Computed values

Crystal, Space group, Case, Theory, Remark, net magnetic moment μ [Bohr magnetons per atom], observed
CsVSe2, "C2/c, no. 15", -, PBEsol+SOC, -, 0.18, -
VCl2, C2/m, +1.5% shear strain between [010] and [001], HISS, -, 0.00, -
ZrRhCo4, "F-43m, no. 216", -, OFR2, -, 1.09, -
GdAu2Si2, "I4/mmm, no. 139", -, PBEsol+SOC, -, 1.37, -
V2CrMoPt8, Fmmm, -, PBEsol+SOC, not the ground state, 0.12, -
Co4HfGa3, "Im-3m, no. 229", -, PBEsol+SOC, -, 0.12, -
L12 MnPt3, -, -, PBEsol+SOC, -, 1.04, "saturation moment per atom = 1.01 μB (Cu3Au type, 0 K, ordered state)"
EuCo2Ge2, "I4/mmm, no. 139", -, WC, -, 1.37, -
MnPdPt2O6, "Cmmm, no. 65", -, DFT-r2SCAN, not the ground state, 0.50, -
HfAl2Mn3, "P4/mmm, no. 123", applied [100]–[001] shear of +5.4%, DFT-PBEsol, -, 0.78, -
CdAg2VS4, "I-4, no. 82", -, OFR2, -, 0.12, -
MnRh2Ga, "Fm-3m, no. 225", -0.75% [001] uniaxial strain, DFT-HSE06, -, 1.19, -
Mg2MnI6, "C2/m, no. 12", keeping the Mg2CaI6 lattice, DSH, -, 0.56, -
MnIn12, "Im-3, no. 204", -, DFT-HSE06, -, 0.32, -
Co3RuGeSi3, "R3, no. 146", -, DFT-r2SCAN, -, 0.16, -
Sc2CrS4, "C2/m, no. 12", -, DFT-HSE06, -, 0.57, -
Mn2CoIn, "F-43m, no. 216", -, mBEEF, not the ground state, 2.15, "saturation moment per atom = 0.475 μB (polycrystal, 5 K, SQUID)"
NiAu2In, "P4/mmm, no. 123", keeping the PdAu2In lattice, DFT (LDA), -, 0.00, -
FePt2Cd, "P4/mmm, no. 123", -, optB88-vdW, -, 0.88, -
Cu2Co2PtNi, "P4/mmm, no. 123", "(001) biaxial strain, ε = -0.5%", DFT-PBEsol, -, 0.67, -
CoAl, P6/mmm, -, SCAN, -, 0.64, -
ZrNb2ReS8, "P3m1, no. 156", "(0001) biaxial strain, ε = +0.8%", HSE06+D3(BJ), -, 0.13, -
V4ZrS5Se5, "P3m1, no. 156", -, DFT (LDA), -, 0.22, -
VMoF6, "R-3, no. 148", -, DFT-HSE06, -, 0.62, -